Simulation summary

r2SCAN+U gives MoTi₂FeO₇ (#2) (remark: the magnetic order is undecided) a magnetic moment of 0.18 Bohr magnetons per atom. DFT-r2SCAN gives Ti₂MgO₄ (#63) a ΔE_f of -3.07 eV/atom. DFT-r2SCAN predicts that MnCoK₂S₄ (#70) has a magnetic moment of 0.00 Bohr magnetons per atom. DFT-PBE gives Bi₄Ho₃Li₃ (#220) an average volume per atom of 24.5 Å³/atom. r2SCAN+U predicts that MgScO2Cl (P2/m) has a ΔE_f of -3.13 eV/atom. r2SCAN+U gives Ni₂La₂O₅ (#15) a ΔE_f of -2.55 eV/atom. r2SCAN+rVV10 predicts that GeTaS₃ (#11) has a ΔE_f of -0.80 eV/atom. r2SCAN+U gives Mn4Fe3Nb3O20 (Cmmm) (remark: the magnetic order is undecided) a maximum atomic magnetic moment μ_max of 3.99 μ_B, a saturation magnetization of 0.11 T and a magnetic energy difference ΔE = E_other − E_FM (lowest-energy other order) of -24.5 meV per magnetic atom. r2SCAN+U predicts that Co₄La₂Ba₂O₁₁ (#47) has a mass per unit volume of 6.60 g/cm^3 and an energy relative to the most stable decomposition products of 7 meV/atom. DFT-r2SCAN predicts that NiCs₂SbAs (#38) has an average volume per atom of 35.4 Å³/atom. In experiments on Cd4KAs3 (R-3m), the volume is 25.91 Å³/atom (200 K, diffraction). the learned potential PET-MAD, at its own relaxed structure and not DFT's gives Cd₄KAs₃ (#38) a MLIP-relaxed volume of 27.36 Å³/atom, a formation energy from a machine learning potential at its own optimized geometries of -0.324 eV/atom and a formation energy with respect to competing phases, with relaxations and energies from the same ML interatomic potential of 29 meV/atom. DFT-HSE06 gives Cs5V2Sb2As2 (C2/m) a calculated band gap of 0.42 eV. r2SCAN+U gives MnKFr₂O₄ (#11) a mass per unit volume of 5.65 g/cm^3 and an energy relative to the most stable decomposition products of -15 meV/atom. r2SCAN+U predicts that Mn₂Na₃O₅ (#2) has a maximum atomic magnetic moment μ_max of 3.29 μ_B. r2SCAN+D4 predicts that Se₂S₁₄I₂ (#12) has a calculated direct gap E_g^dir of 2.08 eV. r2SCAN+rVV10 predicts that LaAsTe (Pnma) has a mass per unit volume of 6.64 g/cm^3, an energy relative to the most stable decomposition products of -58 meV/atom and a cohesive energy of 4.79 eV/atom. DFT-PBE predicts that RePa₂ (#191) has a magnetic moment of 0.00 Bohr magnetons per atom. PBEsol+DMFT at 600 K predicts that Al₄Mn₃YO₁₂ (#204) has a magnetic-ion PDOS normalized to the total DOS at the poorer DMFT gap edge (0 when the gap is absent or determined by a wide band) of 62 % and an average long-lived magnetic moment of the Mn atoms from DMFT of 4.0 μ_B. r2SCAN+rVV10 gives VSeI (P-3m1) a maximum atomic magnetic moment μ_max of 2.01 μ_B, a saturation magnetization of 0.00 T and a magnetic energy difference ΔE = E_other − E_FM (lowest-energy other order) of -11 meV per magnetic atom. DFT-PBE predicts that Mn₃Cs₂Cl₁₂ (#115) has an average volume per atom of 32.1 Å³/atom. r2SCAN+U+rVV10 gives AlCrF5 (C2/c) a ΔE_f of -3.36 eV/atom. DFT-r2SCAN gives EuB2O2F4 (P1) a calculated band gap of 2.14 eV. r2SCAN+rVV10 gives ilmenite-type VCuO₃ (#148) a mass per unit volume of 5.54 g/cm^3, an energy relative to the most stable decomposition products of -22 meV/atom and a cohesive energy of 5.49 eV/atom. HSE06 with spin-orbit coupling predicts that Y₂Li₃P₃ (#166) has a minimum direct gap minus fundamental gap from HSE06 with spin-orbit coupling of 1.09 eV and an E_g(HSE06) − E_g(HSE06+SOC) of 0.01 eV.